Simulation summary

SnPb₅SiC in I4̄ by PET-OMat-S (machine-learned potential) -> ΔH_f 0.65 eV atom⁻¹
InGaPSb in R3m by PET-MAD-S 1.6 (machine-learned potential) (remark: without LO-TO splitting) -> highest phonon wavenumber at q = 0 (without LO–TO splitting) 344 1/cm
Sc₃PtO in Pm3̄m by SCAN -> average DOS within approximately ±0.2 eV of the Fermi level 1.096 states/eV per atom
YScCO in P6₃mc by MACE-MPA-0+D3(BJ) (machine-learned potential) -> incompressibility 136 GPa
WNb₂VC₄ in Pmm2 by GGA-PBEsol (remark: without LO-TO splitting) -> highest phonon wavenumber at q = 0 (without LO–TO splitting) 722 1/cm
Nb₄GaSi in I422 by GGA-PBEsol -> average DOS within approximately ±0.2 eV of the Fermi level 0.669 states/eV per atom, arithmetic mean of the Voigt and Reuss shear moduli 110.5 GPa, VRH-averaged elastic modulus E 278.4 GPa, elastic stiffness constant C11 311.6 GPa, elastic stiffness constant C12 129.3 GPa, elastic stiffness constant C13 138.7 GPa
Ba₃Sc₂ZrS₅O₄ in P1 by GGA-PBEsol (remark: doubtful: the cell and its end members may not have kept one structure) -> ΔE_mix vs. P3̄m1 Ba₃Sc₂ZrO₉ and P3̄m1 Ba₃Sc₂ZrS₉ -116.1 meV per atom
TiTe₂ in P6₃mc by DFT-LDA -> volume 25.2 Å^3/atom [lab value: TiTe2 (P-3m1): volume 26.76 Å³/atom (diffraction)]
CuAuZnPbSe₄ in I4̄, on the lattice of CuAuZnGeSe4 by GGA-PBEsol -> theoretical E_g 0.00 eV
HgZn₄SSe₄ in R3m by PET-OMAD-S (machine-learned potential) -> ΔH_f -0.58 eV atom⁻¹
Cu2TlBSe4 in I-4 by PET-OMAD-S (machine-learned potential) -> arithmetic mean of the Voigt and Reuss shear moduli 27.48 GPa, VRH-averaged elastic modulus E 72.92 GPa, Γ-point frequency of the computational cell's topmost phonon branch 510.2 1/cm, ΔE_mix vs. I4̄2d CuBSe₂ and I4̄2d CuTlSe₂ 34.92 meV per atom, Poisson's ratio (Voigt–Reuss–Hill average) 0.327, longitudinal sound speed in the polycrystalline material 4.015 km s⁻¹
Ba₃La₄O₉ in R3̄ by DD-r2SCANH -> theoretical smallest valence-to-conduction band gap at the same k-point 5.297 eV
CoCu₈ in I4/mmm by GGA-PBEsol (remark: without LO-TO splitting) -> highest phonon wavenumber at q = 0 (without LO–TO splitting) 244 1/cm
IrCu₄Al₃ in P3m1 by MACE-MPA-0 (machine-learned potential) (remark: without LO-TO splitting) -> highest phonon wavenumber at q = 0 (without LO–TO splitting) 316 1/cm
Sn₆STe₅ in P3̄m1, at 3 GPa by SG4 (remark: without LO-TO splitting) -> highest phonon wavenumber at q = 0 (without LO–TO splitting) 199 1/cm
Zn₅Se₂S₂Te in Imm2 by HSE06 hybrid DFT -> theoretical E_g 2.13 eV